Computed values

CuLaNiSi₂(100) surface (I-4m2, No. 119), 6.1 Å thick film
functional: PET-MAD-S 1.6 (machine-learned potential)
surface energy: 1.47 J/m²

Ir₂Ni, (001) slab, t_film ≈ 12 Å, surface ∥ parent {110}_cubic
functional: DFT (LDA)
electronic density of states near the Fermi level (within about 0.2 eV): 1.522 states/eV per atom

α-calcium difluoride(311) surface, 11.5 Å thick film
functional: TASK
remark: doubtful: the result may have an error that comes from the set-up or the analysis
calculated minimum direct energy gap: 7.572 eV
lab value: bulk CaF2 (Fm-3m): smallest direct gap = 12.1 eV (far-UV reflectance)

Co₆Ge₄HfSi₂ (P312, No. 149), Ga substitutional on Ge (GaGe) (site 1 of 3), substitution level 1/12
functional: DFT-PBEsol
substitution energy: 0.09 eV

Nb₃O₁₀Sr₄ (I4/mmm, No. 139), neutral Nb vacancy defect (VNb) (site 1 of 2), 34-atom host supercell, chemical potentials taken from the elemental phases
functional: DFT-HSE06
remark: doubtful: it includes the strain energy of another functional's geometry
ΔE_f: 1.41 eV

Mg2Rh3In (P4/mmm), (110) surface, 8.9 Å film
functional: SCAN+rVV10
electronic density of states near the Fermi level (within about 0.2 eV): 0.494 states/eV per atom

MoSe₄Sn (Cm, No. 8)
functional: DFT-HSE06
remark: doubtful: it includes the strain energy of another functional's geometry
E_form: -0.23 eV atom⁻¹

Y5P4Sb (R-3m), (11-20) surface, 6.0 Å film
functional: DFT-PBEsol
surface energy: 1.57 J/m²

HgPb₂S₃ (C2/m, No. 12)
functional: DFT-HSE06
calculated minimum direct energy gap: 1.752 eV

Ba₃Ga₂(110) surface (C2/c, No. 15), 12.3 Å thick film
functional: DFT-HSE06
remark: doubtful: it includes the strain energy of another functional's geometry
surface energy: 0.38 J/m²

C₂TiW (Pmm2, No. 25), neutral C vacancy defect (VC) (next to 4 Ti and 2 W), supercell size: 32 atoms
functional: HSEsol
electronic density of states near the Fermi level (within about 0.4 eV): 0.529 states/eV per atom

YCo3Cu2 (P6/mmm), neutral Cu vacancy, 36-atom cell, from the pure elements
functional: DFT-PBEsol
ΔE_f: 1.16 eV

ordered Cd₀.₇₅Zn₀.₂₅S₀.₅Te₀.₅ (Pmm2, No. 25), neutral Cd vacancy defect (VCd) (next to 4 Te), supercell size: 32 atoms
functional: DFT-HSE06
remark: doubtful: the moment doesn't fit the electron count, so bands are partly filled on this k-mesh
calculated width of the largest electronic gap close to E_F: 0.944 eV
calculated electronic gap between occupied and empty levels: 0.000 eV
total magnetization of the cell: 1.5 μ_B
highest spin magnetic moment among all atomic sites: 0.249 μ_B

BIn₂LaRu₂ (P4/mmm, No. 123)
functional: DFT-PBEsol
calculated energy gap: 0.00 eV

ordered Mg₀.₁₂₅Cd₀.₇₅Zn₀.₁₂₅Se (I-4m2, No. 119), neutral Se vacancy defect (VSe) (next to 3 Cd and 1 Mg), supercell size: 32 atoms
functional: SCAN0
calculated width of the largest electronic gap close to E_F: 2.900 eV
calculated electronic gap between occupied and empty levels: 2.900 eV

Ag₃Au₂Mg₄ (P-3m1, No. 164), neutral Au vacancy defect (VAu), supercell size: 36 atoms
functional: rMS-RPBEl
electronic density of states near the Fermi level (within about 0.4 eV): 0.283 states/eV per atom

Heusler Co2MnGa (Fm-3m), Ti substituting for Ga, 1 in 8
functional: PBEsol+DMFT
largest long-lived d-shell local moment in the paramagnetic state: 3.394 μ_B
largest unscreened (instantaneous) d-shell local moment: 3.581 μ_B

platinum monosilicide, (101) slab, ~8 Å thick, outermost Pt replaced by Co
functional: DFT-HSE06
calculated energy gap: 0.00 eV

ordered InP₀.₈Sb₀.₂, (010) slab, slab thickness ca. 11 Å, Miller indices {110} in the underlying cubic lattice, As substitution at the outermost P positions
functional: TASK
valence band maximum below the vacuum level: 4.70 eV

Ge₉Sn₅ (Cm, No. 8)
functional: SG4
electronic density of states near the Fermi level (within about 0.4 eV): 0.085 states/eV per atom

B₂TiW(110) surface (Amm2, No. 38), 5.5 Å thick film
functional: DFT-HSE06
electronic density of states near the Fermi level (within about 0.2 eV): 0.325 states/eV per atom

pentavanadium octasulfide (C2/m, No. 12), Zn substitutional on vanadium (Zn(V)) (site 1 of 3), substitution level 1/10
functional: DFT-r2SCAN
remark: doubtful: it includes the strain energy of another functional's geometry
substitution energy: 1.65 eV

NbRhNi (Amm2)
functional: r2SCAN+rVV10
calculated energy gap: 0.00 eV

Ir₃Mn (P-6m2, No. 187), Mo substitutional on Mn (MoMn), substitution level 1/9
functional: SevenNet-0 (machine-learned potential)
substitution energy: 0.32 eV